AlInN4Y2 (space group P-4m2) was studied in r2SCAN meta-GGA, where its bulk elastic modulus equals 127 GPa.

B1 GaN (+1.6% [111] uniaxial strain, lateral dimensions fixed) was studied in DFT (PBE) (remark: doubtful: the gap is so narrow that the bands may be inverted), where its m_e* equals 0.21 m₀. As measured, unstrained GaN (wurtzite, P63mc) has an electron mass of 0.2 m_e (at band edge).

K2TaBiO6 (space group P4/mmm) was studied in MACE-MPA-0 (machine-learned potential) (remark: without LO-TO splitting), where its highest optical phonon frequency at Γ equals 690 cm⁻¹.

Within r2SCAN meta-GGA, CaMnFeP2 (space group I-4m2) (-1% biaxial strain in the (001) plane) is found to have a near-Fermi-level density of states (DOS, window half-width ≈ 0.2 eV) of 0.819 states/eV per atom.

Within DFT (PBEsol), HgTe (space group P3221) is found to have an a of 4.512 Å, a cell parameter along the c axis of 10.16 Å, a ρ_calc of 9.124 g/cc, an avg. NN distance r_NN of 2.745 Å, a shortest Hg nearest-neighbour distance of 2.745 Å and a maximum first-shell bond length around mercury of 3.099 Å. In experiments on HgTe (F-43m), the density is 8.17 g/cm³.

BiGaIn2O6 (space group R3) was studied in HSE06 hybrid DFT, where its calculated lowest direct band-gap energy E_dir equals 3.520 eV.

L10 GaTi (uniaxial strain ∥ [001]: -2.4%) was studied in MACE-MPA-0 (machine-learned potential), where its V/N equals 15.6 A^3/atom.

Sr2RuTaO6 (space group P4/mmm) (+0.75% uniaxial strain along [110]) was studied in DFT-LDA, where its net spin moment equals 0.08 μ_B/atom.

Bi2CoMnV2 (space group R3m) (cell parameters taken from V2MnCoSb2) was studied in DFT (PBE), where its bulk elastic modulus equals 186 GPa.

Within LDA (VWN), CoPd2Si6 (space group I4/mmm) (cell parameters taken from CoNi2Si6) is found to have a near-Fermi-level density of states (DOS, window half-width ≈ 0.2 eV) of 0.113 states/eV per atom.

Al8Mn4Zr (space group I4/mmm) was studied in PET-OMat-S (machine-learned potential), where its V/N equals 14.2 A^3/atom.

Na5RbS6 (space group Amm2) (biaxially strained by +1.5% in the (010) plane) was studied in WC, where its V/N equals 24.9 A^3/atom.

anatase TiO2 (space group I41/amd) was studied in HSE06 hybrid DFT, where its calculated E_gap equals 3.60 eV. Experiment gives TiO2 (I41/amd) a band gap of 3.2 eV (anatase, bulk value).

Ag2GeO2 (space group C2/c) was studied in DFT (PBE), where its V/N equals 16.6 A^3/atom.

Within DFT (PBEsol), CSi7Sn2 (space group P1) (remark: doubtful: it relaxed to a cell whose proportions differ from the given one's by over 8%; without LO-TO splitting) is found to have a highest optical phonon frequency at Γ of 712 cm⁻¹.

Co3BN3 (space group P4/mmm) was studied in DFT (PBEsol) (remark: not the ground state), where its net spin moment equals 0.20 μ_B/atom.

Within PBE+U, FeMnO4Pt (space group Imma) is found to have a V/N of 12.3 A^3/atom.

O6Si2Ti (space group C2) was studied in DFT (PBE), where its V/N equals 15.4 A^3/atom.

AgNaSe (space group P4/nmm) was studied in HSE06 hybrid DFT, where its calculated lowest direct band-gap energy E_dir equals 1.075 eV.

SrRuO3 (space group Imma) was studied in r2SCAN meta-GGA, where its near-Fermi-level density of states (DOS, window half-width ≈ 0.2 eV) equals 0.263 states/eV per atom, its spin polarization around the Fermi energy equals -97.64 % and its largest on-site spin moment equals 1.453 μ_B. As measured, SrRuO3 (perovskite, Pnma) has an ordered moment of 1.4 μB (for Ru, neutron diffraction).

4H-Ag (space group P63/mmc) (biaxially strained by +1.2% in the (0001) plane) was studied in vdW-DF-cx (remark: doubtful), where its strain energy equals 2.582 meV/atom.

Within DFT (PBEsol), Ge3Se2Sn2Te3 (space group Cm) (biaxially strained by -1.5% in the (001) plane) is found to have a maximum first-shell bond length around tin of 3.189 Å and a (001) out-of-plane strain of 0.853 %.

AlB5N3P3 (space group Amm2) (under 3 GPa pressure) was studied in PBE+D3(BJ), where its V/N equals 11.1 A^3/atom.

A 2D sheet of MoSe2 was studied in DFT (PBE), where its electron affinity (EA) equals 3.72 eV.

FeNi (space group Pm-3m) (cell parameters taken from FePd) was studied in SCAN, where its near-Fermi-level density of states (DOS, window half-width ≈ 0.2 eV) equals 1.590 states/eV per atom, its average v_F equals 2.557 10⁵ m/s, its spin polarization around the Fermi energy equals -81.29 % and its largest on-site spin moment equals 3.311 μ_B. As measured, unstrained Fe0.5Ni0.5 (alloy, Fm-3m) has an ordered moment of 2.6 μB (for Fe, neutron diffraction and magnetometry).

NbO8TaZr2 (space group P-4m2) was studied in PET-OMat-S (machine-learned potential), where its V/N equals 11.2 A^3/atom.

Li13Sn5 (space group P-3m1) (-1.6% uniaxial strain along [1-100]) was studied in r2SCAN meta-GGA, where its near-Fermi-level density of states (DOS, window half-width ≈ 0.4 eV) equals 0.175 states/eV per atom, its strain energy equals 1.028 meV/atom and its uniaxial stress σ (positive in tension) equals -1.091 GPa.

Within DFT (PBE), EuTe (space group Fm-3m) (remark: doubtful) is found to have a near-Fermi-level density of states (DOS, window half-width ≈ 0.2 eV) of 0.595 states/eV per atom and a spin polarization around the Fermi energy of 83.59 %.

GeN8Si2SnZn4 (space group P1) (biaxially strained by -3% in the (001) plane) was studied in HSE06@PBE, where its calculated E_gap equals 3.55 eV.

Within MACE-MPA-0 (machine-learned potential), FeNiSe2 (space group P-3m1) is found to have an E_f of -0.16 eV/atom.

Within BLYP, CoGa5Y (space group P4/mmm) (under 1.5 GPa pressure) is found to have a calculated E_gap of 0.00 eV. When CoGa5Y (P4/mmm) at ambient pressure is measured, the band gap is 0 eV (a metal, no gap).

Ge8Mo2NbW (space group Pmmm) was studied in PET-OMAD-S (machine-learned potential), where its E_f equals -0.22 eV/atom.